Computed values

## SrMgOS in R3m, rhombohedral, under 16 GPa pressure
PBE results
a: 3.499 Å
c: 17.33 Å
calculated density: 4.337 g cm⁻³
average distance from each atom to its closest neighbor: 2.377 Å
shortest bond length from Sr to its first coordination sphere: 2.433 Å
longest Sr bond length in the first coordination shell: 2.433 Å

## LiPtF6 in R-3, rhombohedral, under uniaxial strain of +0.5% in the [0001] direction
PBE results
a: 5.166 Å
c: 13.75 Å
calculated density: 4.955 g cm⁻³
average distance from each atom to its closest neighbor: 1.939 Å
shortest bond length from Li to its first coordination sphere: 2.048 Å
longest Li bond length in the first coordination shell: 2.048 Å
experimental value: unstrained LiPtF6 (R-3): a = 5.024, c = 13.623 Å

## LaRe3Si2 in P6/mmm, hexagonal, +3% biaxial strain parallel to (0001)
PBEsol results
a: 5.599 Å
c: 3.895 Å
calculated density: 11.84 g cm⁻³
average distance from each atom to its closest neighbor: 2.648 Å
shortest bond length from Si to its first coordination sphere: 2.531 Å
longest Si bond length in the first coordination shell: 2.531 Å

## TaMoSi2 in R-3m, rhombohedral
r²SCAN results
a: 3.595 Å
c: 17.37 Å
calculated density: 8.532 g cm⁻³
average distance from each atom to its closest neighbor: 2.515 Å

## HfTi2Ni2Si3 in Pm
PBEsol results
a: 4.610 Å
lattice parameter b: 3.676 Å
c: 6.710 Å
calculated density: 6.984 g cm⁻³
average distance from each atom to its closest neighbor: 2.371 Å
interaxial angle β in the conventional cell: 95.74 °

## ZnSiN2 in P3m1, trigonal, +3% biaxial strain parallel to (11-20)
PBE results
a: 3.130 Å
c: 5.429 Å
calculated density: 4.481 g cm⁻³
average distance from each atom to its closest neighbor: 1.803 Å
shortest bond length from Zn to its first coordination sphere: 1.971 Å
longest Zn bond length in the first coordination shell: 2.235 Å

## AsTe in Fm-3m, cubic
PBE results
a: 5.935 Å
calculated density: 6.435 g cm⁻³
average distance from each atom to its closest neighbor: 2.967 Å

## NbFeGe in Ima2, orthorhombic
PBE results
a: 7.148 Å
lattice parameter b: 11.23 Å
c: 6.550 Å
experimental value: a = 7.196, b = 11.193, c = 6.493 Å (single crystal, single-crystal X-ray diffraction, on the paper's own axes)

## Ge2SiC in P-6m2, hexagonal
r2SCAN+rVV10 results
a: 3.654 Å
c: 7.106 Å
calculated density: 3.746 g cm⁻³
average distance from each atom to its closest neighbor: 2.110 Å

## ScBa2NbO6 in P4/mmm, tetragonal
PBEsol results
a: 4.099 Å
c: 8.273 Å
calculated density: 6.075 g cm⁻³
average distance from each atom to its closest neighbor: 2.167 Å
shortest bond length from Nb to its first coordination sphere: 1.938 Å
longest Nb bond length in the first coordination shell: 2.049 Å

## Pb2TiSnO6 in Pmm2, orthorhombic, -0.75% biaxial strain parallel to (001)
PBEsol results
a: 3.968 Å
lattice parameter b: 7.876 Å
c: 4.191 Å
calculated density: 8.583 g cm⁻³
average distance from each atom to its closest neighbor: 2.044 Å
shortest bond length from Pb to its first coordination sphere: 2.499 Å

## Ti4FeS8 in C2/m, at 5 GPa
r²SCAN results
a: 10.87 Å
lattice parameter b: 6.689 Å
c: 7.874 Å
calculated density: 3.998 g cm⁻³
average distance from each atom to its closest neighbor: 2.318 Å
shortest bond length from Ti to its first coordination sphere: 2.358 Å

## monoclinic HfO2 in P2_1/c, monoclinic, under uniaxial strain of +1.6% in the [010] direction
PBE results
a: 5.129 Å
lattice parameter b: 5.295 Å
c: 5.316 Å
calculated density: 9.818 g cm⁻³
average distance from each atom to its closest neighbor: 2.097 Å
shortest bond length from Hf to its first coordination sphere: 2.064 Å
experimental value: HfO2 (P21/c): a = 5.116, b = 5.172, c = 5.295 Å (on the paper's own axes); unstrained HfO2 (monoclinic, baddeleyite type, P21/c): density 10.108 g/cm³ (298 K, X-ray density)

## CrBr3, sheet
PBE results
a: 6.440 Å
average distance from each atom to its closest neighbor: 2.520 Å
vertical distance between the top and bottom atoms: 2.876 Å

## TaWS2Se2 in P3m1, trigonal, +1.5% biaxial strain parallel to (0001)
PBE+D3(BJ) results
a: 3.336 Å
c: 24.68 Å
calculated density: 8.194 g cm⁻³
average distance from each atom to its closest neighbor: 2.501 Å
shortest bond length from S to its first coordination sphere: 2.437 Å
longest S bond length in the first coordination shell: 2.458 Å

## MnZnTe2 in Cm, +1.5% biaxial strain in the (010) plane
PBE results
a: 7.634 Å
lattice parameter b: 4.350 Å
c: 7.782 Å
calculated density: 5.106 g cm⁻³
average distance from each atom to its closest neighbor: 2.692 Å
shortest bond length from Zn to its first coordination sphere: 2.686 Å

## CaCdAsBr in Pmm2, orthorhombic, under 1 GPa pressure
r²SCAN results
a: 4.673 Å
lattice parameter b: 5.032 Å
c: 5.637 Å
calculated density: 3.850 g cm⁻³
average distance from each atom to its closest neighbor: 2.681 Å

## Zn8S7Se in P3m1, +2% uniaxial strain along [0001]
LDA results
a: 3.746 Å
c: 25.14 Å
calculated density: 4.493 g cm⁻³
average distance from each atom to its closest neighbor: 2.308 Å
shortest bond length from Se to its first coordination sphere: 2.370 Å
longest Se bond length in the first coordination shell: 2.428 Å

## CoNiGeSi in P21/m, -3% biaxial strain in the (001) plane
PBEsol results
a: 5.035 Å
lattice parameter b: 3.141 Å
c: 6.045 Å
calculated density: 7.586 g cm⁻³
average distance from each atom to its closest neighbor: 2.262 Å
shortest bond length from Ge to its first coordination sphere: 2.319 Å

## Cs2LiVO4 in Cmc21, -1% biaxial strain in the (001) plane
PBEsol results
a: 5.939 Å
lattice parameter b: 12.00 Å
c: 8.181 Å
calculated density: 4.416 g cm⁻³
average distance from each atom to its closest neighbor: 2.071 Å
shortest bond length from Li to its first coordination sphere: 1.895 Å
experimental value: Cs2LiVO4 (Cmc21): a = 6.105, b = 12.226, c = 8.155 Å (on the paper's own axes)

## Ag5InSn2 in Pmm2, orthorhombic, +2.4% biaxial strain parallel to (010)
PBE results
a: 4.990 Å
lattice parameter b: 6.193 Å
c: 5.442 Å
calculated density: 8.803 g cm⁻³
average distance from each atom to its closest neighbor: 3.003 Å
shortest bond length from In to its first coordination sphere: 2.999 Å

## Li5CdAg6Sn4 in Fmm2, -1% uniaxial strain along [001]
PBE results
a: 9.523 Å
lattice parameter b: 12.20 Å
c: 10.38 Å
calculated density: 6.992 g cm⁻³
average distance from each atom to its closest neighbor: 2.909 Å
shortest bond length from Ag to its first coordination sphere: 2.885 Å

## GeSiCSn in Pmm2, orthorhombic, under 8 GPa pressure
PBE results
a: 3.187 Å
lattice parameter b: 3.921 Å
c: 5.459 Å
calculated density: 5.633 g cm⁻³
average distance from each atom to its closest neighbor: 2.083 Å
shortest bond length from Ge to its first coordination sphere: 2.354 Å

## Ti2NbN3 in Immm, orthorhombic, +1.5% biaxial strain parallel to (001)
r²SCAN results
a: 3.074 Å
lattice parameter b: 4.368 Å
c: 9.060 Å
calculated density: 6.297 g cm⁻³
average distance from each atom to its closest neighbor: 2.133 Å
shortest bond length from Nb to its first coordination sphere: 2.184 Å

## Ge7Si in Pmm2, orthorhombic
PBEsol results
a: 4.001 Å
lattice parameter b: 7.997 Å
c: 5.644 Å
calculated density: 4.934 g cm⁻³
average distance from each atom to its closest neighbor: 2.434 Å
shortest bond length from Si to its first coordination sphere: 2.411 Å

## Ru3Pt in Imm2, orthorhombic
PBEsol results
a: 2.712 Å
lattice parameter b: 8.624 Å
c: 4.694 Å
calculated density: 15.07 g cm⁻³
average distance from each atom to its closest neighbor: 2.641 Å

## CaZn2P2 in P-3m1, +0.75% biaxial strain in the (11-20) plane
PBEsol results
a: 4.006 Å
c: 6.783 Å
calculated density: 4.124 g cm⁻³
average distance from each atom to its closest neighbor: 2.510 Å
shortest bond length from Zn to its first coordination sphere: 2.410 Å
longest Zn bond length in the first coordination shell: 2.513 Å
experimental value: unstrained CaZn2P2 (P-3m1): a = 4.038, c = 6.836 Å (diffraction)

## CrSBr in Pmmn, orthorhombic
rev-vdW-DF2 results
a: 3.522 Å
lattice parameter b: 4.708 Å
c: 7.978 Å
calculated density: 4.116 g cm⁻³
average distance from each atom to its closest neighbor: 2.422 Å
shortest bond length from S to its first coordination sphere: 2.380 Å
experimental value: a = 3.507, b = 4.748, c = 7.934 Å (orthorhombic FeOCl-type, 160 K, Pmnm setting, neutron powder diffraction, on the paper's own axes), density 4.148 g/cm³ (single crystal, 100 K, single-crystal XRD)

## Ge3SiO8 in P2, +1% biaxial strain in the (001) plane
r²SCAN results
a: 4.296 Å
lattice parameter b: 5.315 Å
c: 4.677 Å
calculated density: 5.815 g cm⁻³
average distance from each atom to its closest neighbor: 1.826 Å
shortest bond length from Ge to its first coordination sphere: 1.846 Å

## Mo4S7Se in P3m1, trigonal, -1.5% biaxial strain parallel to (0001)
PBE+D3(BJ) results
a: 3.116 Å
c: 24.43 Å
calculated density: 5.554 g cm⁻³
average distance from each atom to its closest neighbor: 2.400 Å
shortest bond length from S to its first coordination sphere: 2.384 Å
longest S bond length in the first coordination shell: 2.392 Å

## Cr5Ag7O12 in C2, monoclinic
PBE+U results
a: 6.316 Å
lattice parameter b: 9.259 Å
c: 9.996 Å
interaxial angle β in the conventional cell: 99.10 °

## BaCaF4 in P4/mmm, tetragonal, +1% biaxial strain parallel to (001)
r²SCAN results
a: 4.114 Å
c: 5.920 Å
calculated density: 4.200 g cm⁻³
average distance from each atom to its closest neighbor: 2.477 Å
shortest bond length from F to its first coordination sphere: 2.447 Å
longest F bond length in the first coordination shell: 2.909 Å